{"formula": "Mg₅Zn₂O₇", "sg": "C2/m, no. 12", "case": "uniaxial [010] strain of +1.5%", "xc": "r²SCAN", "remark": "without LO-TO splitting", "highest phonon wavenumber at q = 0 (without LO–TO splitting) [cm^-1]": 595}
{"formula": "PtNiSn2", "sg": "P-3m1", "xc": "GGA-PBE", "lowest Γ-point phonon frequency excluding acoustic modes (imaginary reported as negative) [cm^-1]": 110.2}
{"formula": "Hf5Ge3", "sg": "P63/mcm", "case": "-0.5% biaxial strain in the (10-10) plane", "xc": "GGA-PBE", "average volume per atom [Å³/atom]": 19.2}
{"formula": "ordered Ga₀.₅Al₀.₅As", "sg": "P3m1, no. 156", "case": "(0001)-plane biaxial strain: +3.6%", "xc": "GGA-PBEsol", "average electron effective mass [m_0]": 0.09}
{"formula": "BaPbSn₂O₆", "sg": "P4/mmm, no. 123", "xc": "GGA-PBEsol", "remark": "without LO-TO splitting", "highest phonon wavenumber at q = 0 (without LO–TO splitting) [cm^-1]": 717}
{"formula": "ScYN₂", "sg": "C2, no. 5", "xc": "GGA-PBE", "volumetric mass density [g/cm³]": 5.108, "mean nearest-neighbor separation [angstrom]": 2.295, "unit cell dimension a [angstrom]": 5.787, "b lattice parameter [angstrom]": 10.02, "length of lattice vector c [angstrom]": 5.783, "conventional unit-cell parameter β [°]": 109.6}
{"formula": "Pb₃ZrTi₂O₉", "sg": "Pmm2, no. 25", "case": "(100)-plane biaxial strain: +3%", "xc": "LDA", "calculated smallest direct gap [eV]": 2.170}
{"formula": "Zr3Ti2O10", "sg": "I4/mmm", "case": "at 1.5 GPa", "xc": "GGA-PBE", "remark": "doubtful", "average electron effective mass [m_0]": 2.20}
{"formula": "VFe5Sn2Ge2", "sg": "Cm", "xc": "GGA-PBE", "enthalpy of formation [eV per atom]": -0.04}
{"formula": "SnSiS2Se2", "sg": "C2", "case": "+1.5% biaxial strain in the (001) plane", "xc": "GLLB-SC", "calculated smallest direct gap [eV]": 3.031}
{"formula": "TaNb₅N₆", "sg": "P6̄m2, no. 187", "xc": "r²SCAN", "density of states within about 0.4 eV of the Fermi energy [states/eV per atom]": 0.111}
{"formula": "ordered Ga₀.₄Al₀.₆P₀.₂As₀.₈", "sg": "I4̄m2, no. 119", "xc": "GGA-PBEsol", "unit cell dimension a [angstrom]": 3.989, "length of lattice vector c [angstrom]": 28.07, "volumetric mass density [g/cm³]": 4.098, "mean nearest-neighbor separation [angstrom]": 2.433}
{"formula": "Pd₄Au₃Ag₂Sn₃", "sg": "P3̄m1, no. 164", "case": "(112̄0)-plane biaxial strain: -1.2%", "xc": "r²SCAN", "unit cell dimension a [angstrom]": 4.605, "length of lattice vector c [angstrom]": 11.28, "volumetric mass density [g/cm³]": 12.56, "mean nearest-neighbor separation [angstrom]": 2.746, "shortest Ag–neighbor distance in the first coordination shell [angstrom]": 2.780, "maximum distance from Ag to its first-shell neighbors [angstrom]": 3.343}
{"formula": "TaMo₂N₃", "sg": "P6̄m2, no. 187", "xc": "GGA-PBEsol", "average volume per atom [Å³/atom]": 10.1}
{"formula": "B1 indium nitride", "experiment": "bulk modulus = 170 GPa (rocksalt)", "xc": "optB88-vdW", "bulk modulus [GPa]": 155}
{"formula": "ordered Hf₀.₃₇₅Ti₀.₆₂₅Si", "sg": "Pm, no. 6", "xc": "GGA-PBE", "enthalpy of formation [eV per atom]": -0.77}
{"formula": "HfV₅CN₅", "sg": "P3m1, no. 156", "xc": "MACE-MPA-0 (machine-learned potential)", "bulk modulus [GPa]": 274}
{"formula": "VSi₂ (vanadium disilicide)", "sg": "I4/mmm, no. 139", "experiment": "VSi2 (P6422): formation enthalpy = -112.4 kJ/mol (powder, high-temperature calorimetry)", "xc": "GGA-PBEsol", "enthalpy of formation [eV per atom]": -0.51}
{"formula": "ZrTaCu₂", "sg": "P4mm, no. 99", "xc": "EAM (force field)", "average volume per atom [Å³/atom]": 15.4}
{"formula": "NaGaSSe", "case": "2D form, cell parameters taken from InGaSSe", "xc": "GGA-PBEsol", "density of states within about 0.2 eV of the Fermi energy [states/eV per atom]": 1.376}
{"formula": "Fe₃Co₂Pd", "sg": "Cmmm, no. 65", "case": "cell parameters taken from Fe₃Co₂Ni", "xc": "GGA-PBE", "net magnetic moment μ [μB/atom]": 2.04}
{"formula": "ZrCl4", "sg": "P2/c", "case": "-3.6% biaxial strain in the (001) plane, other dimensions held", "xc": "r2SCAN+rVV10", "calculated E_g [eV]": 3.81}
{"formula": "NaZn₂Ge₂", "sg": "I4/mmm, no. 139", "case": "uniaxial [001] strain of -1%", "xc": "MACE-MPA-0 (machine-learned potential)", "strain-induced change in total energy [meV/atom]": 0.347, "uniaxial tensile stress (negative in compression) [GPa]": -0.560}
{"formula": "CsCaH₃ (cesium calcium hydride)", "sg": "Pm3̄m, no. 221", "case": "+2% equibiaxial strain in (111), other strain components zero", "xc": "HSE06@PBE", "calculated E_g [eV]": 4.25}
{"formula": "Ga₃NPAs", "sg": "P3m1, no. 156", "case": "(112̄0)-plane biaxial strain: +1.2%", "xc": "PET-OMat-S (machine-learned potential)", "average volume per atom [Å³/atom]": 18.9}
{"formula": "NbMoCSi", "sg": "Pmm2", "xc": "GGA-PBEsol", "average volume per atom [Å³/atom]": 12.9}
{"formula": "Pd₃Ag₃Sn₂", "sg": "Pmm2, no. 25", "case": "(100)-plane biaxial strain: -2.4%", "xc": "rSCAN", "density of states within about 0.2 eV of the Fermi energy [states/eV per atom]": 0.361, "mean in-plane stress (negative in compression) [GPa]": -4.728}
{"formula": "SrPbTiSnO₆", "sg": "Pmm2, no. 25", "case": "(001)-plane biaxial strain: +3%", "xc": "LDA", "average volume per atom [Å³/atom]": 13.0}
{"formula": "Ti₄Nb₃Al₉", "sg": "P4/mmm, no. 123", "case": "(001)-plane biaxial strain: -1%", "xc": "GGA-PBEsol", "remark": "doubtful", "strain-induced change in total energy [meV/atom]": 2.488}
{"formula": "W2SSe3", "case": "sheet", "xc": "GGA-PBEsol", "calculated smallest direct gap [eV]": 1.606}
{"formula": "Cs₂SnPbCl₆", "sg": "P4/mmm, no. 123", "case": "(001)-plane biaxial strain: -2%", "xc": "PET-MAD-S 1.6+D3(BJ) (machine-learned potential)", "strain-induced change in total energy [meV/atom]": 5.851, "mean in-plane stress (negative in compression) [GPa]": -1.424}
{"formula": "ordered AlSb₀.₂₅As₀.₇₅", "sg": "P4̄3m, no. 215", "case": "+1.5% equibiaxial strain in (001), other strain components zero", "xc": "GGA-PBEsol", "mean nearest-neighbor separation [angstrom]": 2.524, "shortest As–neighbor distance in the first coordination shell [angstrom]": 2.509, "maximum distance from As to its first-shell neighbors [angstrom]": 2.510}